| formula | space group | experimental value | method | cell volume per atom [Å^3/atom] |
|---|---|---|---|---|
| BaMn2Sb2 | I4/mmm | - | r²SCAN | 28.2 |
| cubanite (CuFe2S3) | Pnma | volume 18.59 Å³/atom (diffraction) | r²SCANh | 18.8 |
| FeB-type lanthanum monosilicide | - | volume 25.16 Å³/atom (diffraction) | BLYP | 27.1 |
| ferrous sulphate (FeSO4) | Pnma | volume 11.81 Å³/atom (293 K, diffraction) | revTPSS | 12.0 |
| Ag2Nb(S2)(P2S6) | Pnma | volume 20.92 Å³/atom (diffraction) | vdW-DF3-opt2 | 20.9 |
| alpha-niobium hemicarbide | Pnma | - | PET-OMATPES (a learned potential that was trained on r²SCAN), at its own relaxed structure and not DFT's | 14.2 |
| rutile chromium(IV) oxide | P42/mnm | volume 9.50 Å³/atom (diffraction) | RPBE | 9.9 |
| C15 ytterbium dialuminide | - | - | r²SCAN0 | 20.8 |
| trizinc diarsenide (Zn3As2) | P42/nmc | volume 20.33 Å³/atom (diffraction) | r²SCAN | 20.3 |
| YGa | Cmcm | volume 23.79 Å³/atom (diffraction) | PET-OMat (a learned potential that was trained on PBE), at its own relaxed structure and not DFT's | 24.1 |
| zinc-blende CdTe | F-43m | volume 34.01 Å³/atom (diffraction) | vdW-DF2 | 39.4 |
| CsLaP4O12 | P21 | volume 16.23 Å³/atom (293 K, diffraction) | SCAN | 16.3 |
| corundum-type dititanium trioxide | R-3c | volume 10.53 Å³/atom (diffraction) | r²SCAN+U | 10.8 |
| CaCl2-type calcium dibromide | - | volume 32.74 Å³/atom (diffraction) | LAK | 33.0 |
| zinc-blende ZnS | F-43m | volume 19.84 Å³/atom (diffraction) | r²SCAN, at 300 K with vibrations | 19.7 |
| iridium (Ir) | - | volume 14.15 Å³/atom (diffraction) | revPBE | 14.6 |